First-principles data

We ran rVV10 on Heusler TiCo2Al and found that its lowest optical phonon frequency at Γ (imaginary shown as negative) is 225.6 cm-1.
When AlRhF6 (space group R-3) (uniaxial strain ∥ [1-100]: +3%, transverse dimensions constant) is calculated with vdW-DF-C09, the theoretical band gap is 1.80 eV.
When Ca6S5Se (space group C2/m) (-2% uniaxial strain along [100]) is calculated with DFT (PBEsol), the cell volume per atom is 22.6 Å³ per atom.
When YCu4Ag (space group F-43m) is calculated with PET-OMat-S (machine-learned potential), the cell volume per atom is 15.2 Å³ per atom.
We ran PET-OMat-S (machine-learned potential) on Zn2Si2PAs3 (space group C2) (+3% equibiaxial strain in (001), other strain components zero) and found that its strain energy Es is 19.12 meV per atom and its mean in-plane normal stress in the tension-positive convention is 4.452 GPa.
When Ca2Au2AsP (space group P3m1) is calculated with PET-MAD-S 1.6 (machine-learned potential) (remark: doubtful; without LO-TO splitting), the highest phonon wavenumber at q = 0 (without LO–TO splitting) is 216 cm-1.
When Zr6Al3CN2 (space group C2/m) is calculated with PET-OMAD-S (machine-learned potential), the formation enthalpy is -1.05 eV/atom.
When TaNbRh4Al6 (space group I4/mmm) is calculated with HSE06 hybrid DFT, the theoretical band gap is 0.00 eV.
When NaLi2InP2 (space group P-3m1) is calculated with r2SCAN meta-GGA, the cell volume per atom is 18.0 Å³ per atom.
When Ba2SeH2 (space group I4/mmm) is calculated with DD-RSH-CAM, the theoretical min. direct gap is 3.685 eV.
When In3Al5P6As2 (space group R3m) is calculated with DFT (PBEsol) (remark: without LO-TO splitting), the highest phonon wavenumber at q = 0 (without LO–TO splitting) is 456 cm-1.
We ran r2SCAN meta-GGA on ReB2-type RuB2 (space group P63/mmc) (ε_[0001] = +1%, uniaxial) (remark: without LO-TO splitting) and found that its highest phonon wavenumber at q = 0 (without LO–TO splitting) is 680 cm-1.
We ran r2SCAN meta-GGA on Al4SiC4 (space group P63mc) (remark: without LO-TO splitting) and found that its highest phonon wavenumber at q = 0 (without LO–TO splitting) is 914 cm-1.
When Hf2Mn3Ga (space group R-3m) is calculated with r2SCAN meta-GGA, the lowest optical phonon frequency at Γ (imaginary shown as negative) is 112.1 cm-1.
When Mg2CdZnSe4 (space group Amm2) is calculated with DFT (PBEsol), the polycrystalline shear wave velocity is 1.981 km/s and the Debye temperature from elastic wave velocities is 224.9 K.
We ran r2SCAN-L on Sr2RuRhGe2 (space group P-4m2) (remark: doubtful: it includes the strain energy of another functional's geometry) and found that its formation enthalpy is -0.59 eV/atom.
When TiPdNiAu (space group I-4m2) is calculated with DFT (PBEsol), the formation enthalpy is -0.50 eV/atom.
As measured, unstrained Gd2O3 (Ia-3) has a highest zone-centre phonon of 569 cm⁻¹ (powder, Raman). When A-Gd2O3 (-1.2% equibiaxial strain in (10-10)) is calculated with DFT (PBEsol) (remark: without LO-TO splitting), the highest phonon wavenumber at q = 0 (without LO–TO splitting) is 477 cm-1.
When InGaAl2P4 (space group Cm) (-1.5% equibiaxial strain in (001)) is calculated with r2SCAN meta-GGA, the cell volume per atom is 21.3 Å³ per atom.
As measured, unstrained WO2Cl2 (Cc) has a band gap of 2.8 eV (UV-vis diffuse reflectance). When WO2Cl2 (space group Pmc21) (-3% equibiaxial strain in (100)) is calculated with M08-SO, the theoretical band gap is 5.27 eV.
We ran evGW0@r2SCAN on MgCO3 (space group P321) (ε_[0001] = -2%, uniaxial) and found that its theoretical band gap is 9.01 eV.
When LuHTeSe (space group Pm) is calculated with r2SCAN+D3(BJ), the lowest optical phonon frequency at Γ (imaginary shown as negative) is 40.12 cm-1.
When Ti2Nb2N3 (space group I4/mmm) is calculated with HSE06 hybrid DFT, the theoretical band gap is 0.00 eV.
When BN (space group P-6m2) (-3% uniaxial strain along [1-100]) is calculated with rev-vdW-DF2, the strain energy Es is 21.89 meV per atom and the uniaxial stress σ (positive in tension) is -26.47 GPa.